Formula, Space group, System, Theory, Remark, Result, measured
ordered LaHg0.75Zn0.25, P4/mmm, pressure: 8 GPa, vdW-DF3-opt1, -, density of states within about 0.2 eV of the Fermi level 0.913 states/eV per atom, -
PdCu, P3m1, -, GGA-PBEsol, -, resistivity from phonons at 300 K (in the basal plane) 3.492 μΩ cm; resistivity from phonons at 300 K (along c) 4.604 μΩ cm; electron-phonon coupling constant λ 0.141; electrons' mean free path at 300 K 24.15 nm, "PdCu (Pm-3m): resistivity 5.48 μΩ cm (polycrystal, 295 K, resistometry)"
InCu3Ag2, P-62m, -, PET-MAD-S 1.6 (machine-learned potential), -, volume 15.2 Å³/atom, -
InHg2KSe4, I222, -, GGA-PBEsol, without LO-TO splitting, highest zone-center phonon 238 cm-1, -
ScLa4, I4/m, -, r²SCAN, doubtful, resistivity from phonons at 300 K (in the basal plane) 204.2 μΩ cm; resistivity from phonons at 300 K (along c) 148.8 μΩ cm; electron-phonon coupling constant λ 1.586; electrons' mean free path at 300 K 0.922 nm, -
HfSTe, P-6m2, -, r2SCAN+rVV10, -, volume 26.1 Å³/atom, -
Al3InP3Sb, P3m1, -, rVV10, -, calculated band gap 0.25 eV, -
Zn3Pt2Sr, P6/mmm, -, LDA, -, formation energy -0.60 eV/atom, -
rock-salt scandium monosulphide, -, [110] axis strained uniaxially by +3.6%, r²SCAN, -, "density of states within about 0.2 eV of the Fermi level 0.514 states/eV per atom; mean Fermi velocity 7.269 10⁵ m/s; energy relative to the unstrained cell 8.911 meV/atom; uniaxial stress, positive in tension 4.370 GPa", -
ordered Hg0.5Zn0.5S, Cm, -, r²SCAN, -, lowest optical phonon at the zone centre (negative if imaginary) 21.76 cm⁻¹, -
Zn3PdIr2, Cmmm, -, SCAN, -, density of states within about 0.2 eV of the Fermi level 0.410 states/eV per atom, -
Al2Ag2S3Se, C2, -, GGA-PBEsol, -, lowest optical phonon at the zone centre (negative if imaginary) 26.59 cm⁻¹; mean electronic relative permittivity 6.443; long-wavelength refractive index (mean over directions) 2.538, -
WSTe, R3m, "(0001) biaxial strain, ε∥ = +2%, ε⊥ = 0", r2SCAN+D3(BJ), without LO-TO splitting, highest zone-center phonon 394 cm-1, -
Nb2Sn2O7, C2/m, -, G0W0+BSE, -, refractive index at 589 nm with excitons 2.541, -
Ag2SrSe2, I4/mmm, -, rSCAN, doubtful: it includes the strain energy of another functional's geometry, formation energy -0.93 eV/atom, -
tetragonal InTe, I4/mcm, -, HSE, -, volume 33.0 Å³/atom, InTe (Fm-3m): volume 29.22 Å³/atom (diffraction)